Q: What does PBEsol give for ordered ZnS0.75Te0.25 [#156]?
A: The c33 is 132.9 GPa, the c44 is 24.72 GPa, the ν_H is 0.306, the polycrystalline longitudinal sound velocity is 4.802 km/s, the polycrystalline shear wave velocity is 2.539 km/s and the elastic Debye temperature θ_D is 304.9 K.

Q: What does PBE give for W3AlC2 [#194]?
A: The c33 is 378.1 GPa, the c44 is 98.13 GPa, the ν_H is 0.316, the polycrystalline longitudinal sound velocity is 5.312 km/s, the polycrystalline shear wave velocity is 2.756 km/s and the elastic Debye temperature θ_D is 394.7 K.

Task: estimate the r2SCAN result for SrAs2O6 [#162].
Answer: c33 159.5 GPa, c44 50.80 GPa, ν_H 0.277, polycrystalline longitudinal sound velocity 6.640 km/s, polycrystalline shear wave velocity 3.687 km/s and elastic Debye temperature θ_D 526.6 K

Task: estimate the PBEsol result for copper indium oxide (CuInO2) [#194] (fixed CuScO2 cell).
Answer: c33 443.9 GPa, c44 2.38 GPa and ν_H 0.441

Q: What does PBEsol give for ordered Zn0.5Cd0.5Ga0.5In1.5O4 [#160]?
A: The c33 is 232.8 GPa, the c44 is 48.90 GPa, the ν_H is 0.340, the polycrystalline longitudinal sound velocity is 5.719 km/s, the polycrystalline shear wave velocity is 2.816 km/s and the elastic Debye temperature θ_D is 403.6 K.

Task: estimate the PBEsol+D3(BJ) result for ordered GaTe0.5Se0.5 [#187].
Answer: c33 54.62 GPa and c44 14.39 GPa

Q: What does PBE give for BaGeMoO6 [#149]?
A: The c33 is 105.3 GPa, the c44 is 30.33 GPa, the ν_H is 0.332, the polycrystalline longitudinal sound velocity is 5.263 km/s, the polycrystalline shear wave velocity is 2.638 km/s and the elastic Debye temperature θ_D is 357.5 K.

Task: estimate the LDA result for KYS2 [#166].
Answer: c33 88.90 GPa, c44 35.07 GPa, ν_H 0.242, polycrystalline longitudinal sound velocity 5.476 km/s, polycrystalline shear wave velocity 3.196 km/s and elastic Debye temperature θ_D 365.6 K

Task: estimate the r2SCAN+D3(BJ) result for ordered In0.5Ga0.5Se [#160].
Answer: c33 43.13 GPa, c44 12.69 GPa and ν_H 0.243

Q: What does PBEsol give for wurtzite gallium monoarsenide?
A: The c33 is 152.4 GPa, the c44 is 33.25 GPa, the ν_H is 0.257, the empirically predicted hardness H_V is 6.196 GPa, the polycrystalline longitudinal sound velocity is 4.904 km/s and the polycrystalline shear wave velocity is 2.804 km/s.
As measured, GaAs (F-43m) has a Poisson's ratio of 0.25, a longitudinal speed of sound of 5.24 km/s and a transverse speed of sound of 3.35 km/s (single crystal, 300 K, piezoelectrically active shear mode). As measured, GaAs (zinc blende, F-43m) has a microindentation hardness of 721 kgf/mm² (20 g load, PMT-3 microhardness tester).

Task: estimate the PBE+D3(BJ) result for In2AlAs3 [#119].
Answer: c33 83.76 GPa, c44 39.15 GPa, ν_H 0.284, empirically predicted hardness H_V 4.491 GPa, polycrystalline longitudinal sound velocity 4.447 km/s and polycrystalline shear wave velocity 2.441 km/s

Q: What does PBEsol give for NaLaSn2O6 [P4/mmm]?
A: The c33 is 295.0 GPa, the c44 is 62.65 GPa, the ν_H is 0.287, the polycrystalline longitudinal sound velocity is 6.524 km/s, the polycrystalline shear wave velocity is 3.568 km/s and the elastic Debye temperature θ_D is 501.1 K.

Task: estimate the LDA result for Hg2PbP2 [P-4m2].
Answer: c33 124.0 GPa and c44 11.99 GPa

Task: estimate the PBEsol result for cinnabar mercury(II) telluride.
Answer: c33 56.33 GPa, c44 18.33 GPa, ν_H 0.296, polycrystalline longitudinal sound velocity 2.380 km/s, polycrystalline shear wave velocity 1.282 km/s and elastic Debye temperature θ_D 137.2 K
As measured, HgTe (F-43m) has a Poisson's ratio of 0.344 (isotropic average of measured elastic constants) and a longitudinal speed of sound of 2.76 km/s (298 K). As measured, HgTe (sphalerite, F-43m) has a Debye temperature of 141 K.

Task: estimate the LDA result for ZrSiC2 [P-6m2].
Answer: c33 216.5 GPa and c44 76.19 GPa

Q: What does PBE give for strontium titanium trioxide (SrTiO3) [#160]?
A: The c33 is 234.0 GPa, the c44 is 38.59 GPa, the ν_H is 0.307, the polycrystalline longitudinal sound velocity is 6.454 km/s, the polycrystalline shear wave velocity is 3.405 km/s and the elastic Debye temperature θ_D is 490.5 K.
Experiment gives SrTiO3 (Pm-3m) a Poisson's ratio of 0.237 and a Debye temperature of 490 K. Experiment gives SrTiO3 (perovskite structure, Pm-3m) a transverse speed of sound of 4.78 km/s (polycrystal). Experiment gives SrTiO3 (perovskite, Pm-3m) a longitudinal speed of sound of 8.03 km/s (isotropic aggregate value).

Q: What does PBE give for ordered TlBr0.5I0.5 [#123]?
A: The c33 is 33.29 GPa and the c44 is 2.46 GPa.

Task: estimate the vdW-DF2 result for PbTiCl6 [R3].
Answer: c33 34.30 GPa, c44 11.40 GPa and ν_H 0.359

Task: estimate the PBEsol result for Th3Al2 [P4/mbm].
Answer: c33 83.64 GPa, c44 52.86 GPa, ν_H 0.275, polycrystalline longitudinal sound velocity 3.567 km/s, polycrystalline shear wave velocity 1.988 km/s and elastic Debye temperature θ_D 221.4 K

Q: What does PBEsol give for ordered CdS0.75Se0.25 [#156]?
A: The c33 is 91.91 GPa and the c44 is 14.31 GPa.

Task: estimate the r2SCAN+rVV10 result for 2H-WTe2 [P63/mmc].
Answer: c33 44.41 GPa, c44 19.09 GPa and ν_H 0.183

Task: estimate the PBE result for ordered Sn1.5Ge0.5C [#119].
Answer: c33 120.2 GPa and c44 58.12 GPa

Q: What does LDA give for SnCdS2 [#123]?
A: The c33 is 168.7 GPa and the c44 is 22.83 GPa.

Q: What does PBEsol give for ordered AlP0.5As0.5 [#160]?
A: The c33 is 153.4 GPa, the c44 is 37.42 GPa, the ν_H is 0.273, the empirically predicted hardness H_V is 6.417 GPa, the polycrystalline longitudinal sound velocity is 6.660 km/s and the polycrystalline shear wave velocity is 3.724 km/s.

Task: estimate the GFN1-xTB (tight binding) result for ordered WZrS2.5Se1.5 [#156] (remark: doubtful: it relaxed to a cell whose proportions differ from the given one's by over 8%).
Answer: c33 80.65 GPa and c44 7.33 GPa

Q: What does PBE+D3(BJ) give for Sn3TiS4Se4 [#156]?
A: The c33 is 34.31 GPa and the c44 is 10.97 GPa.

Q: What does r2SCAN give for Cu2InScO4 [#164]?
A: The c33 is 373.6 GPa, the c44 is 19.84 GPa, the ν_H is 0.361, the polycrystalline longitudinal sound velocity is 6.081 km/s, the polycrystalline shear wave velocity is 2.832 km/s and the elastic Debye temperature θ_D is 401.9 K.

Q: What does PBEsol give for HfNbB4 [#191]?
A: The c33 is 480.3 GPa, the c44 is 262.4 GPa, the ν_H is 0.169, the polycrystalline longitudinal sound velocity is 8.052 km/s, the polycrystalline shear wave velocity is 5.083 km/s and the elastic Debye temperature θ_D is 789.2 K.

Task: estimate the LDA result for CuAsPCl [#156].
Answer: c33 59.20 GPa, c44 14.53 GPa and ν_H 0.337

Q: What does WC give for LiBeP [#129]?
A: The c33 is 124.4 GPa, the c44 is 43.78 GPa, the ν_H is 0.209, the polycrystalline longitudinal sound velocity is 8.020 km/s, the polycrystalline shear wave velocity is 4.861 km/s and the elastic Debye temperature θ_D is 681.5 K.

Q: What does PBE give for ordered Cd0.5Mg0.5S0.5Se0.5 [#156]?
A: The c33 is 79.56 GPa, the c44 is 14.47 GPa, the ν_H is 0.348, the polycrystalline longitudinal sound velocity is 4.268 km/s, the polycrystalline shear wave velocity is 2.062 km/s and the elastic Debye temperature θ_D is 231.9 K.

Q: What does r2SCAN+D3(BJ) give for ordered InSe0.75S0.25 [#156]?
A: The c33 is 33.99 GPa, the c44 is 10.24 GPa and the ν_H is 0.263.